{"formula": "undoped tetragonal ZrO2 (P42/nmc) with charge-uncompensated vacancies on 1.56% of O sites", "case": "epitaxially matched to polar-phase (111) at +2% in-plane biaxial strain, oriented to minimize its own energy, Zr32O63 cell", "xc": "DFT (LDA)", "remark": "not checked against measurements", "calculated band gap (counting any defect levels) [eV]": 1.15}
{"formula": "a 3-layer stack of InSe in AbbA BccB AbbA stacking", "case": "sites lettered from the bottom, anions in capitals", "xc": "DFT (LDA)", "remark": "not checked against measurements", "calculated band gap [eV]": 0.80}
{"formula": "wurtzite AlN with a La cation site fraction of 25% and every dopant column along c fully occupied", "case": "homogeneous ferroelectric switching via the layered hexagonal (h-BN-like) state, Al36La12N48 supercell, zero external stress", "xc": "HSE06 on r2SCAN+rVV10 geometries", "calculated band gap (at the transition state) [eV]": 2.10}
{"formula": "layered hexagonal AlN doped with 8.33 cat% In, held flat", "case": "in-plane lattice fixed to that of wurtzite (0001) at +1% biaxial strain, one Al44In4N48 special quasirandom structure", "xc": "HSE06 on r2SCAN+rVV10 geometries", "remark": "this method missed its lab check", "calculated band gap (counting any defect levels) [eV]": 4.18}
{"formula": "(La, Sc) co-doped Ruddlesden-Popper Sr2TiO4 (1 La on Sr sites and 1 Sc on Ti sites per 4 formula units)", "case": "minimum-energy configuration among those examined, symmetry P1, at zero applied stress", "xc": "HSE06 on r2SCAN+rVV10 geometries", "remark": "not checked against measurements", "calculated band gap [eV]": 3.43}
{"formula": "wurtzite ZnO containing 66.7 at.% magnesium relative to total cations", "case": "(0001) film, in-plane biaxial strain -3%, a single quasi-random Mg32Zn16O48 configuration", "xc": "DFT-r2SCAN", "remark": "the same calculation in HSE06 missed its lab check", "calculated band gap (counting any defect levels) [eV]": 2.98}
{"formula": "Ba-substituted polar orthorhombic ZrO2 with Ba on 3.12% of cation sites and 1.56% of the O sites vacant to compensate it", "case": "(111) film, in-plane biaxial strain +2%, a single quasi-random Zr31BaO63 configuration", "xc": "DFT-PBEsol", "remark": "not checked against measurements", "calculated band gap (counting any defect levels) [eV]": 3.69}
{"formula": "Ba-substituted polar orthorhombic ZrO2 with Ba on 6.25% of cation sites and 3.12% of the O sites vacant to compensate it", "case": "zero stress, one Zr30Ba2O62 special quasirandom structure (SQS)", "xc": "DFT-HSE06", "remark": "not checked against measurements", "calculated band gap (counting any defect levels) [eV]": 5.28}
{"formula": "charge-compensated La/Ge co-doped polar orthorhombic Hf0.5Zr0.5O2 (Pca2_1) with La on 6.25% and Ge on 3.12% of cation sites and vacancies on 1.56% of O sites", "case": "σ = 0, Zr15Hf14La2GeO63 SQS (one configuration), homogeneous P reversal through P4_2/nmc", "xc": "HSE06 on r2SCAN+rVV10 geometries", "remark": "includes an atom's hop to another site", "calculated band gap (at the transition state) [eV]": 5.20}
{"formula": "Si-doped tetragonal ZrO2 (P42/nmc) with 6.25% of the cation sites substituted", "case": "coherent with the (111) plane of the polar phase at -1% biaxial strain, in its own most stable orientation, one SQS supercell (Zr30Si2O64)", "xc": "HSE06 on r2SCAN+rVV10 geometries", "remark": "not checked against measurements", "calculated band gap (counting any defect levels) [eV]": 5.73}
{"formula": "perovskite SrTiO3:In,Nb (1 In_Ti + 1 Nb_Ti per 4 f.u.)", "case": "minimum-energy configuration among those examined, symmetry P1, at zero applied stress", "xc": "HSE06 on r2SCAN+rVV10 geometries", "remark": "not checked against measurements", "calculated band gap [eV]": 3.91}
{"formula": "rutile modification of TiO2", "case": "(100) film at -1% biaxial strain, space group Pnnm", "xc": "G0W0@PBEsol on r2SCAN+rVV10 geometries", "remark": "not checked against measurements", "calculated band gap [eV]": 3.57}
{"formula": "180° polarization domain wall on (11-20) in wurtzite-structure CuI", "case": "armchair-oriented inversion boundary", "xc": "r2SCAN+rVV10", "remark": "not checked against measurements; small changes of the gap are unreliable", "calculated band gap (of a single domain, on the supercell's k-mesh) [eV]": 1.73, "calculated band gap (with the walls, on the supercell's k-mesh) [eV]": 1.69, "valence band maximum relative to that of a single domain [eV]": -0.05, "ΔE_CBM (vs. single domain) [eV]": -0.09}
{"formula": "anatase-phase TiO2", "case": "(001)-oriented film, in-plane lattice constants fixed to those of LaNiO3, space group I41/amd", "xc": "DFT (LDA)", "remark": "not checked against measurements", "calculated band gap [eV]": 2.06}
{"formula": "calcium-doped HfO2, monoclinic P21/c polymorph, 3.12% cation-site substitution, 1.56% of O sites vacant as compensation", "case": "coherent with the (001) plane of the polar phase at +2% biaxial strain, in its own most stable orientation, one SQS supercell (Hf31CaO63)", "xc": "HSE06 on r2SCAN+rVV10 geometries", "remark": "not checked against measurements", "calculated band gap (counting any defect levels) [eV]": 5.41}
{"formula": "wurtzite GaN with Sc on 16.7% of the cation sites", "case": "(0001) film at +3% biaxial strain, one quasi-random Ga40Sc8N48 cell", "xc": "DFT (LDA)", "remark": "the same calculation in HSE06 missed its lab check", "calculated band gap (counting any defect levels) [eV]": 2.03}
{"formula": "Pca2₁ HfO2 with Gd on 12.5% and Ta on 12.5% of the cation sites", "case": "zero stress, one Hf24Gd4Ta4O64 special quasirandom structure (SQS)", "xc": "DFT-HSE06", "remark": "not checked against measurements; 4f levels left out", "calculated band gap (counting any defect levels) [eV]": 5.29}
{"formula": "P42/nmc-phase HfO2 with 12.5% Al and 6.25% Ce cation substitution, compensated by vacancies on 3.12% of the O sites", "case": "zero stress, one Hf26Al4Ce2O62 special quasirandom structure (SQS)", "xc": "DFT-HSE06", "remark": "not checked against measurements; the tetragonal cell is distorted, and is tetragonal only on average", "calculated band gap (counting any defect levels) [eV]": 3.99}
{"formula": "charge-compensated Y/Ce co-doped polar orthorhombic Hf0.5Zr0.5O2 (Pca2_1) with Y on 12.5% and Ce on 6.25% of cation sites and vacancies on 3.12% of O sites", "case": "zero stress, one Hf13Zr13Y4Ce2O62 special quasirandom structure (SQS)", "xc": "DFT-HSE06", "remark": "not checked against measurements; the polar phase is strongly distorted; a more distorted form of the stress-free polar phase is lower", "calculated band gap (counting any defect levels) [eV]": 4.03}
{"formula": "P42/nmc-phase HfO2 with 6.25% La and 3.12% Si cation substitution, compensated by vacancies on 1.56% of the O sites", "case": "zero stress, one Hf29La2SiO63 special quasirandom structure (SQS)", "xc": "r2SCAN+rVV10", "remark": "not checked against measurements; the tetragonal cell is distorted, and is tetragonal only on average", "calculated band gap (counting any defect levels) [eV]": 4.82}
{"formula": "wurtzite Al0.67Sc0.33N:Zn (18.8% of cation sites) with compensating N vacancies (6.25% of N sites)", "case": "zero stress, one Al23Sc16Zn9N45 special quasirandom structure (SQS)", "xc": "DFT-HSE06", "remark": "this method missed its lab check", "calculated band gap (counting any defect levels) [eV]": 2.28}
{"formula": "Ni-doped tetragonal (P42/nmc) HfO2 with Ni on 6.25% of cation sites and compensating vacancies on 3.12% of O sites", "case": "zero stress, one Hf30Ni2O62 special quasirandom structure (SQS)", "xc": "DFT-HSE06", "remark": "not checked against measurements; the tetragonal cell is distorted, and is tetragonal only on average", "calculated band gap (counting any defect levels) [eV]": 4.98}
{"formula": "HfPbO3", "sg": "No. 161", "observed": "HfPbO3 (perovskite, Pbam): band gap = 3.4 eV (optical measurement)", "xc": "DD-PBE0 on r2SCAN+rVV10 geometries", "calculated band gap [eV]": 4.13}
{"formula": "antipolar orthorhombic (Pbca) HfO2 with Al on 12.5% of the cation sites and compensating vacancies on 3.12% of the O sites, with the dopants clustered on neighbouring sites", "case": "stress-free, Hf28Al4O62 cell", "xc": "DFT-r2SCAN", "remark": "not checked against measurements", "calculated band gap (counting any defect levels) [eV]": 4.54}